DFT results

| formula | space group | system | theory | remark | computed band gap [eV] | observed |
|---|---|---|---|---|---|---|
| InGaS2 | Pmn21 | - | HSEsol | - | 2.03 | - |
| chromium fluoride (CrF2) | P21/c, No. 14 | (010) surface, 9.3 Å film | PBEsol | - | 0.00 | - |
| intermetallic Au2Al | - | slab model of the (001) surface, about 9 Å thick, with Hg for the outermost Au | PBE | - | 0.00 | - |
| h-BN-type MgO (10-10) | - | 15.1 Å film | HSE06@PBE | - | 4.68 | bulk MgO (Fm-3m): band gap = 7.67 eV (ground-state structure, not zinc-blende) |
| Ge3N4 | - | slab model of the (0001) surface, about 8 Å thick, with Sb for the outermost N | LDA | - | 0.71 | - |
| gamma-InSe | R3m | sheet, 2 layers | PBE+D3 | - | 1.02 | InSe (gamma, layered, R3m): optical gap = 1.9 eV (few layers, 2 layers, photoluminescence) |
| tantalum oxide (Ta2O5) | Cmmm, No. 65 | - | PBE+rVV10L | - | 2.16 | Ta2O5 (phase not stated): band gap = 4.2 eV (300 K) |
| bcc Fe (111) | Im-3m, No. 229 | 9.0 Å film | PBEsol | - | 0.00 | bulk Fe (Im-3m): band gap = 0 eV (a metal, no gap) |
| BaCaHf2O6 | I-42m | - | r2SCAN | - | 4.69 | - |
| GaAlB10N10As2 | P1, No. 1 | - | PBE+D3(BJ) | doubtful: it relaxed to a cell whose proportions differ from the given one's by over 8% | 0.00 | - |
| Cd2Hg2ZnTe5 | R3m | (11-20) surface, 6.9 Å film | LDA | - | 1.17 | - |
| zinc-blende HfC | F-43m | - | revTPSS | - | 0.27 | - |